First-principles data

| Crystal | Space group | Functional | Volume per atom [Å³/atom] | experimental value |
|---|---|---|---|---|
| Ca(ClO4)2 | C2/c | r2SCAN+rVV10 | 12.9 | Ca(ClO4)2 (Pbca): volume = 13.46 Å³/atom (295 K, diffraction) |